compound  space group  system  functional  remark  result  measured
Rh3Zn  P4/mmm  -  DFT-PBEsol  -  basal-plane ρ_e-ph at room temperature 9.189 uOhm cm; phonon resistivity ρ_ph parallel to c at room temperature 14.99 uOhm cm; EPC constant λ 0.294; electronic MFP λ_e (T = 300 K) 7.492 nm  -
MoCoSi (molybdenum cobalt silicide)  P-62m  with the lattice vectors of TiCoSi  DFT-PBEsol  doubtful  basal-plane ρ_e-ph at room temperature 129.3 uOhm cm; phonon resistivity ρ_ph parallel to c at room temperature 184.5 uOhm cm; EPC constant λ 0.436; electronic MFP λ_e (T = 300 K) 1.546 nm  -
intermetallic SrZn2Ag3  P6/mmm  -  DFT (r2SCAN)  -  basal-plane ρ_e-ph at room temperature 12.89 uOhm cm; phonon resistivity ρ_ph parallel to c at room temperature 6.402 uOhm cm; EPC constant λ 0.339; electronic MFP λ_e (T = 300 K) 13.71 nm  -
ordered Hf0.5Ti0.5Al  P4/mmm  -  DFT (r2SCAN)  -  basal-plane ρ_e-ph at room temperature 15.66 uOhm cm; phonon resistivity ρ_ph parallel to c at room temperature 27.91 uOhm cm; EPC constant λ 0.439; electronic MFP λ_e (T = 300 K) 5.738 nm  -
intermetallic ZrAg5  P4/mmm  -  DFT (r2SCAN)  -  basal-plane ρ_e-ph at room temperature 16.86 uOhm cm; phonon resistivity ρ_ph parallel to c at room temperature 28.40 uOhm cm; EPC constant λ 0.585; electronic MFP λ_e (T = 300 K) 8.997 nm  -
Y2InC (yttrium indium carbide)  R-3m  -  DFT (r2SCAN)  -  basal-plane ρ_e-ph at room temperature 44.97 uOhm cm; phonon resistivity ρ_ph parallel to c at room temperature 139.1 uOhm cm; EPC constant λ 0.449; electronic MFP λ_e (T = 300 K) 4.358 nm  -
AgPd  P4/mmm  3 + 3 superlattice  DFT (r2SCAN)  -  basal-plane ρ_e-ph at room temperature 8.508 uOhm cm; phonon resistivity ρ_ph parallel to c at room temperature 10.36 uOhm cm; EPC constant λ 0.356; electronic MFP λ_e (T = 300 K) 16.75 nm  -
TiSb2  P4/nmm  -  DFT-PBEsol  -  basal-plane ρ_e-ph at room temperature 46.48 uOhm cm; phonon resistivity ρ_ph parallel to c at room temperature 255.4 uOhm cm; EPC constant λ 0.624; electronic MFP λ_e (T = 300 K) 3.674 nm  -
intermetallic LaScPd2Ga2  P-3m1  -  DFT (r2SCAN)  -  basal-plane ρ_e-ph at room temperature 49.37 uOhm cm; phonon resistivity ρ_ph parallel to c at room temperature 54.59 uOhm cm; EPC constant λ 0.682; electronic MFP λ_e (T = 300 K) 3.428 nm  -
Ta4ON  I-4m2  with the lattice vectors of Ta4CN  DFT (r2SCAN)  -  basal-plane ρ_e-ph at room temperature 28.64 uOhm cm; phonon resistivity ρ_ph parallel to c at room temperature 38.01 uOhm cm; EPC constant λ 0.682; electronic MFP λ_e (T = 300 K) 4.654 nm  -
AuB3 (gold boride)  P-6m2  with the lattice vectors of IrB3  DFT (r2SCAN)  -  basal-plane ρ_e-ph at room temperature 10.45 uOhm cm; phonon resistivity ρ_ph parallel to c at room temperature 7.475 uOhm cm; EPC constant λ 0.171; electronic MFP λ_e (T = 300 K) 32.13 nm  -
ScHfSnN (scandium hafnium tin nitride)  P6_3mc  -  DFT (r2SCAN)  -  basal-plane ρ_e-ph at room temperature 15.73 uOhm cm; phonon resistivity ρ_ph parallel to c at room temperature 36.22 uOhm cm; EPC constant λ 0.407; electronic MFP λ_e (T = 300 K) 7.863 nm  -
Zr6BSi2  P-62m  on the lattice of Ti6BSi2  DFT (r2SCAN)  -  basal-plane ρ_e-ph at room temperature 114.3 uOhm cm; phonon resistivity ρ_ph parallel to c at room temperature 37.60 uOhm cm; EPC constant λ 0.877; electronic MFP λ_e (T = 300 K) 2.076 nm  -
intermetallic Ti3Au2Ga  P4/mmm  -  DFT (r2SCAN)  -  basal-plane ρ_e-ph at room temperature 22.77 uOhm cm; phonon resistivity ρ_ph parallel to c at room temperature 54.09 uOhm cm; EPC constant λ 0.573; electronic MFP λ_e (T = 300 K) 3.569 nm  -
Sc3Ir2In3  P-62m  on the lattice of Ti3Ir2In3  DFT-PBEsol  -  basal-plane ρ_e-ph at room temperature 33.38 uOhm cm; phonon resistivity ρ_ph parallel to c at room temperature 14.67 uOhm cm; EPC constant λ 0.372; electronic MFP λ_e (T = 300 K) 6.244 nm  -
intermetallic IrRh2  P-3m1  -  DFT (r2SCAN)  -  basal-plane ρ_e-ph at room temperature 5.175 uOhm cm; phonon resistivity ρ_ph parallel to c at room temperature 5.777 uOhm cm; EPC constant λ 0.405; electronic MFP λ_e (T = 300 K) 7.831 nm  -
YNbGa  P4/nmm  on the lattice of YNbSi  DFT (r2SCAN)  -  basal-plane ρ_e-ph at room temperature 19.93 uOhm cm; phonon resistivity ρ_ph parallel to c at room temperature 73.65 uOhm cm; EPC constant λ 0.329; electronic MFP λ_e (T = 300 K) 7.087 nm  -
In3NPSb  P3m1  -  DFT (r2SCAN)  doubtful  basal-plane ρ_e-ph at room temperature 65.70 uOhm cm; phonon resistivity ρ_ph parallel to c at room temperature 233.1 uOhm cm; EPC constant λ 0.326; electronic MFP λ_e (T = 300 K) 8.514 nm  -
intermetallic MgAu2AgAl2  P-3m1  -  DFT (r2SCAN)  -  basal-plane ρ_e-ph at room temperature 7.911 uOhm cm; phonon resistivity ρ_ph parallel to c at room temperature 11.06 uOhm cm; EPC constant λ 0.414; electronic MFP λ_e (T = 300 K) 13.49 nm  -
Zr6Ga2P (zirconium gallium phosphide)  P-62m  -  DFT (r2SCAN)  -  basal-plane ρ_e-ph at room temperature 115.2 uOhm cm; phonon resistivity ρ_ph parallel to c at room temperature 29.10 uOhm cm; EPC constant λ 0.505; electronic MFP λ_e (T = 300 K) 3.433 nm  -
NiAu3  P63/mmc  -  DFT (r2SCAN)  -  basal-plane ρ_e-ph at room temperature 5.596 uOhm cm; phonon resistivity ρ_ph parallel to c at room temperature 6.334 uOhm cm; EPC constant λ 0.155; electronic MFP λ_e (T = 300 K) 17.75 nm  -
intermetallic VRh2Pd  P4/mmm  -  DFT (r2SCAN)  -  basal-plane ρ_e-ph at room temperature 25.86 uOhm cm; phonon resistivity ρ_ph parallel to c at room temperature 27.66 uOhm cm; EPC constant λ 0.526; electronic MFP λ_e (T = 300 K) 3.995 nm  -
intermetallic MgMoRu2  P4/mmm  -  DFT (r2SCAN)  -  basal-plane ρ_e-ph at room temperature 19.79 uOhm cm; phonon resistivity ρ_ph parallel to c at room temperature 54.29 uOhm cm; EPC constant λ 0.929; electronic MFP λ_e (T = 300 K) 10.48 nm  -
AlZr6Sn  P-6m2  on the lattice of MgZr6Sn  DFT (r2SCAN)  -  basal-plane ρ_e-ph at room temperature 131.8 uOhm cm; phonon resistivity ρ_ph parallel to c at room temperature 43.37 uOhm cm; EPC constant λ 0.477; electronic MFP λ_e (T = 300 K) 3.555 nm  -
PdCu  R-3m  -  DFT-PBEsol  -  basal-plane ρ_e-ph at room temperature 2.654 uOhm cm; phonon resistivity ρ_ph parallel to c at room temperature 2.709 uOhm cm; EPC constant λ 0.116; electronic MFP λ_e (T = 300 K) 34.85 nm  PdCu (Pm-3m): resistivity 5.48 μΩ cm (polycrystal, 295 K, resistometry)
ScY2P (scandium yttrium phosphide)  R-3m  -  DFT (r2SCAN)  -  basal-plane ρ_e-ph at room temperature 85.78 uOhm cm; phonon resistivity ρ_ph parallel to c at room temperature 72.33 uOhm cm; EPC constant λ 0.538; electronic MFP λ_e (T = 300 K) 2.387 nm  -
TiNbSiC  P-6m2  -  DFT (r2SCAN)  -  basal-plane ρ_e-ph at room temperature 33.09 uOhm cm; phonon resistivity ρ_ph parallel to c at room temperature 40.96 uOhm cm; EPC constant λ 0.711; electronic MFP λ_e (T = 300 K) 3.984 nm  -
dhcp Pd  P63/mmc  -  DFT-PBEsol  -  basal-plane ρ_e-ph at room temperature 13.40 uOhm cm; phonon resistivity ρ_ph parallel to c at room temperature 25.25 uOhm cm; electronic MFP λ_e (T = 300 K) 4.414 nm  Pd (Fm-3m): resistivity 10.8 μΩ cm (293 K); Pd (fcc, Fm-3m): resistivity 10.8 μΩ cm (273 K)
intermetallic BaAlIn3  I4mm  with the lattice vectors of BaMgIn3  DFT (r2SCAN)  -  basal-plane ρ_e-ph at room temperature 17.49 uOhm cm; phonon resistivity ρ_ph parallel to c at room temperature 73.83 uOhm cm; EPC constant λ 0.304; electronic MFP λ_e (T = 300 K) 12.63 nm  -
intermetallic TaNi2Cu  I4/mmm  -  DFT (r2SCAN)  -  basal-plane ρ_e-ph at room temperature 33.91 uOhm cm; phonon resistivity ρ_ph parallel to c at room temperature 54.64 uOhm cm; EPC constant λ 0.328; electronic MFP λ_e (T = 300 K) 11.87 nm  -
ZrTaAlC (zirconium tantalum aluminum carbide)  P6_3mc  with the lattice vectors of TiTaAlC  DFT-PBEsol  -  basal-plane ρ_e-ph at room temperature 11.85 uOhm cm; phonon resistivity ρ_ph parallel to c at room temperature 13.54 uOhm cm; EPC constant λ 0.194; electronic MFP λ_e (T = 300 K) 15.30 nm  -
Ta3Nb2CN4  P-6m2  -  DFT (r2SCAN)  -  basal-plane ρ_e-ph at room temperature 15.49 uOhm cm; phonon resistivity ρ_ph parallel to c at room temperature 212.2 uOhm cm; EPC constant λ 0.222; electronic MFP λ_e (T = 300 K) 10.42 nm  -